Computed values

| formula | space group | case | theory | remark | result | measured |
|---|---|---|---|---|---|---|
| Mn2Al4O9 | Pbam, no. 55 | - | PBE+U | - | volume per atom 12 Å³ per atom | - |
| La3Ti2N3O4 | I-4m2, no. 119 | at p = 12 GPa | PBEsol0 | - | calculated minimum direct energy gap 2.828 eV | - |
| CuI2 | P4/mmm, no. 123 | - | PBE+D3(BJ) | - | formation enthalpy -0.1 eV/atom | - |
| Ta2V3Mo3 | Pmm2, no. 25 | - | DFT-r2SCAN | - | DOS within ~0.2 eV of EF 1.009 states/eV per atom | - |
| willemite-II Si3N4 | I-43d | - | PBE+D4 | doubtful: it includes the strain energy of another functional's geometry | formation enthalpy -1.2 eV/atom | Si3N4 (β, P63): formation enthalpy = -827.8 kJ/mol |
| LaAl2 | Fd-3m | on the lattice of ScAl2 | DFT-r2SCAN | without LO-TO splitting | highest optical phonon frequency at Γ 463 cm^-1 | - |
| Pt3SeS5 | - | sheet | HSE06@PBE | doubtful | conduction band minimum below the vacuum level 4.4 eV | - |
| M'-LuTaO4 | P2/c | +3% biaxial strain in the (001) plane | DFT-PBE | - | me* 2.43 m₀ | - |
| LiAgGa2 | P2/m | - | DFT (LDA) | doubtful: it includes the strain energy of another functional's geometry | formation enthalpy -0.2 eV/atom | - |
| zinc-blende CuCl | F-43m | - | GFN1-xTB (tight binding) | - | harmonic average of the effective mass of holes over crystal directions 2.398 m₀ | hole mass = 2 m_e (experimental value from a literature table) |
| KLaSn2O6 | P4/mmm, no. 123 | +0.8% equibiaxial strain in (001) | DFT-r2SCAN | - | lattice strain Δd/d0 of the (001) planes -0.480 % | - |
| Co2PtSi6 | Immm, no. 71 | -2.25% equibiaxial strain in (100) | DFT-PBEsol | - | calculated bandgap 0.0 eV | - |
| Cu2SnPd | P-6m2, no. 187 | - | PET-OMat-S (machine-learned potential) | - | lowest zone-center optical phonon frequency (negative if imaginary) 82.94 cm^-1 | - |
| BaSrHf2O6 | Fm-3m, no. 225 | - | PW91 | - | volume per atom 15 Å³ per atom | - |
| Ti4Hf4CN7 | Amm2, no. 38 | - | MACE-MPA-0 (machine-learned potential) | - | B0 263 GPa | - |
| MgNiCr4O8 | F-43m | - | DFT-PBEsol | doubtful | magnetization M 0.7 μB/atom | - |